When a two-dimensional crystal of rhombohedral BiSbSeTe$_{2}$ (R$\bar{3}$m) (1 layer thick) is calculated with HISS+SOC, the calculated direct band gap is 0.826 eV and the reciprocal of the direction-averaged inverse hole effective mass is 0.248 m0.
When trigonal In$_{2}$AlN$_{3}$ (P$\bar{3}$m1) is calculated with HISS, the calculated direct band gap is 3.128 eV.
We ran HISS on monoclinic Sr$_{2}$Sc$_{2}$O$_{5}$ (C2/m) and found that its calculated direct band gap is 6.040 eV.
When orthorhombic strontium trisulfide (Aea2) is calculated with HSE06, the calculated direct band gap is 2.129 eV.
We ran HSE06 on a (001) film of LaBiO4 (about 10 Å thick (on the ordered crystal's own axes)) and found that its calculated direct band gap is 2.002 eV.
We ran HSE12s on a sheet of TaO2I (Cmcm) (2 layers) and found that its calculated direct band gap is 1.885 eV and its reciprocal of the direction-averaged inverse hole effective mass is 0.602 m0.
When orthorhombic InGaPSb (Pmm2) is calculated with sX-LDA, the calculated direct band gap is 0.173 eV.
We ran HISS+SOC on the (010) face of monoclinic AgCdGaTe$_{3}$ (Cm) (4.4 Å slab) and found that its calculated direct band gap is 2.752 eV.
When the (010) surface of Zn3Se2Te (Cc) (6.1 Å film) is calculated with HSE06, the calculated direct band gap is 2.892 eV.
When a sheet of SrI2 (R-3m) (1 layer) is calculated with HSE06+D3, the calculated direct band gap is 5.588 eV and the reciprocal of the direction-averaged inverse hole effective mass is 0.740 m0.
We ran HISS on the (100) face of orthorhombic Mg$_{2}$HgZn$_{2}$Te$_{5}$ (Imm2) (8.9 Å slab) and found that its calculated direct band gap is 2.825 eV.
When monoclinic HgZn$_{2}$SSe$_{2}$ (Cm) is calculated with HSE06, the calculated direct band gap is 1.408 eV.
When the (001) surface of Y2Te3 (Fddd) (19.3 Å film) is calculated with LDA, the calculated direct band gap is 0.790 eV.
We ran HSE06 on the (010) surface of Al2Si2O7 (P21/c) (4.7 Å film) and found that its calculated direct band gap is 5.704 eV.
We ran HSE06+D3(BJ) on a two-dimensional crystal of trigonal AsSeCl (P3m1) (number of layers: 2) and found that its calculated direct band gap is 1.407 eV and its reciprocal of the direction-averaged inverse hole effective mass is 0.753 m0.
We ran HISS on a two-dimensional crystal of orthorhombic GaSF (Pnnm) (number of layers: 3) and found that its calculated direct band gap is 5.445 eV and its reciprocal of the direction-averaged inverse hole effective mass is 0.720 m0.
When the (010) face of monoclinic MgSiPAs (Cc) (4.1 Å slab) is calculated with HSE06, the calculated direct band gap is 2.002 eV.
We ran r2SCAN+D4 on the (11$\bar{2}$0) face of rhombohedral Al$_{2}$B$_{3}$P$_{4}$As (R3m) (6.9 Å slab) and found that its calculated direct band gap is 1.144 eV.
We ran sX-LDA on monoclinic Hf$_{3}$Zr$_{2}$S$_{4}$Se$_{6}$ (Cm) and found that its calculated direct band gap is 1.009 eV.
When the (110) face of tetragonal ordered GaAs$_{0.5}$Sb$_{0.5}$ (I$\bar{4}$2d) (4.2 Å slab) is calculated with evGW0@r2SCAN, the calculated direct band gap is 3.071 eV. When bulk GaAs0.5Sb0.5 (alloy, F-43m) is measured, the band gap is 0.81 eV.
We ran HSE03 on the (010) face of orthorhombic ordered Pt$_{3}$Ge$_{1.5}$Si$_{0.5}$ (Amm2) (3.5 Å slab) and found that its calculated direct band gap is 0.364 eV.
When a two-dimensional crystal of rhombohedral CuP$_{2}$BiSe$_{6}$ (R$\bar{3}$) (number of layers: 2) is calculated with r2SCAN+D3(BJ), the calculated direct band gap is 1.706 eV. Experiment gives bulk CuP2BiSe6 (P-31c) a band gap of 1.2 eV (powder, 295 K, diffuse reflectance).
When the (100) face of tetragonal Pb$_{4}$GeTe$_{5}$ (I4) (15.0 Å slab) is calculated with HSE06, the calculated direct band gap is 1.435 eV.
We ran HSE06 on the (110) face of cubic SrAuBi (F$\bar{4}$3m) (12.5 Å slab) and found that its calculated direct band gap is 0.442 eV.
We ran HSE06 on the (100) face of monoclinic Sr$_{2}$ZnPAs (P2$_{1}$/m) (21.1 Å slab) and found that its calculated direct band gap is 1.097 eV.
When a (001)-cut slab of BaMgS$_{2}$ (around 9 Å in thickness, indices relative to the ordered structure's axes, outermost Ba exchanged for Ca) is calculated with LDA, the calculated direct band gap is 2.014 eV.
When trigonal Ca$_{6}$Sn$_{2}$O (P$\bar{3}$m1) is calculated with HSE06, the calculated direct band gap is 0.440 eV and the reciprocal of the direction-averaged inverse hole effective mass is 0.180 m0.
When the (010) face of monoclinic HgZn$_{4}$S$_{3}$Te$_{2}$ (Cm) (6.1 Å slab) is calculated with HSE06, the calculated direct band gap is 2.589 eV.
When triclinic LiC$_{2}$HO$_{2}$ (P$\bar{1}$) is calculated with HSE12, the calculated direct band gap is 5.375 eV.
When the (100) face of orthorhombic Fr$_{4}$RbBr$_{5}$ (Immm) (10.2 Å slab) is calculated with HISS, the calculated direct band gap is 5.040 eV.
We ran HSE06 on the (110) face of monoclinic SrTcO$_{3}$ (C2/m) (10.4 Å slab) and found that its calculated direct band gap is 1.897 eV.
When the (100) face of tetragonal Cs$_{2}$TlVSe$_{4}$ (I$\bar{4}$2m) (8.4 Å slab) is calculated with PBEsol, the calculated direct band gap is 1.585 eV.